DFT (LDA) predicts that YGa3 (space group Pm-3m) has a V/N of 18.0 Å³ per atom.
GFN1-xTB (tight binding) predicts that SiC (space group R-3m) has a V/N of 11.7 Å³ per atom. As measured, SiC (24-layer polytype, R3m) has a volume of 10.37 Å³/atom (diffraction).
DFT-PBE gives rhombohedral ordered Ga₀.₅Al₁.₅O₃ (space group No. 148) (+2% isotropic strain within the (0001) plane) a V/N of 9.9 Å³ per atom.
DFT-PBEsol predicts that L12 Fe₃Ga has a V/N of 11.8 Å³ per atom. When it is measured, the volume is 12.67 Å³/atom (diffraction).
DFT-PBEsol gives orthorhombic Si₂CN₄ (space group No. 41) a V/N of 13.4 Å³ per atom.
PET-OMat-S (machine-learned potential) gives monoclinic ordered Ge₁.₅Si₁.₅N₄ (space group No. 6) a V/N of 11.6 Å³ per atom.
SevenNet-l3i5 (machine-learned potential) gives tetragonal BaSrIrO₄ (space group No. 107) (+0.8% isotropic strain within the (001) plane) a V/N of 15.3 Å³ per atom.
DFT-PBEsol gives Hf2ZrNbO8 (space group P-4m2) (+2.4% biaxial strain in the (001) plane) a V/N of 11.2 Å³ per atom.
GFN1-xTB (tight binding) predicts that Ga2InP2As (space group Imm2) (-1.6% uniaxial strain along [100]) has a V/N of 23.5 Å³ per atom.
DFT-PBE gives trigonal CsK₂ScV₂O₈ (space group No. 164) (under uniaxial strain of -1% in the [11-20] direction) a V/N of 16.6 Å³ per atom.
DFT-PBEsol gives In3AlP2As2 (space group Cm) a V/N of 25.4 Å³ per atom.
Stillinger-Weber (force field) predicts that monoclinic ordered HgSe₀.₄Te₀.₆ (space group No. 5) (+1.5% isotropic strain within the (001) plane) has a V/N of 31.8 Å³ per atom.
MACE-MPA-0 (machine-learned potential) predicts that monoclinic In₃AlGaP₅ (space group No. 8) has a V/N of 24.2 Å³ per atom.
MACE-MPA-0 (machine-learned potential) gives tetragonal zirconia (under uniaxial strain of +1.2% in the [110] direction) a V/N of 11.8 Å³ per atom. When unstrained ZrO2 (P42/nmc) is measured, the volume is 11.16 Å³/atom (diffraction).
DFT-PBE gives wurtzite Si₀.₅Ge₀.₅ a V/N of 21.9 Å³ per atom.
MACE-MPA-0+D3(BJ) (machine-learned potential) gives tetragonal Cs₂SrV₄O₁₂ (space group No. 123) (under uniaxial strain of -3% in the [001] direction) a V/N of 18.9 Å³ per atom. Experiment gives unstrained Cs2SrV4O12 (P4/mmm) a volume of 18.41 Å³/atom (diffraction).
DFT-PBEsol gives orthorhombic ordered Ge₀.₃Si₀.₇ (space group No. 44) (+1.6% isotropic strain within the (001) plane) a V/N of 21.2 Å³ per atom.
DFT-PBEsol predicts that CuNi2O3 (space group C2/m) (-2.4% uniaxial strain along [001]) has a V/N of 8.8 Å³ per atom.
SevenNet-0 (machine-learned potential) gives orthorhombic copper selenate (space group No. 63) (under uniaxial strain of +0.75% in the [100] direction) a V/N of 12.7 Å³ per atom.
DFT-PBEsol gives antiperovskite Fe₃RhN (-1% isotropic strain within the (001) plane) a V/N of 10.6 Å³ per atom.
DFT-PBEsol predicts that Co3NiSi8 (space group C2/m) (-1% uniaxial strain along [010]) has a V/N of 12.5 Å³ per atom.
DFT-r2SCAN predicts that marcasite-type ruthenium diarsenide (under uniaxial strain of -0.75% in the [010] direction) has a V/N of 16.8 Å³ per atom. As measured, unstrained RuAs2 (Pnnm) has a volume of 16.61 Å³/atom (diffraction).
PET-OMat-S (machine-learned potential) gives BeFeNi2 (space group P4/mmm) (+0.75% biaxial strain in the (001) plane) a V/N of 10.1 Å³ per atom.
DFT-PBE gives Cd4S3Se (space group C2/m) (-1% biaxial strain in the (001) plane) a V/N of 21.3 Å³ per atom.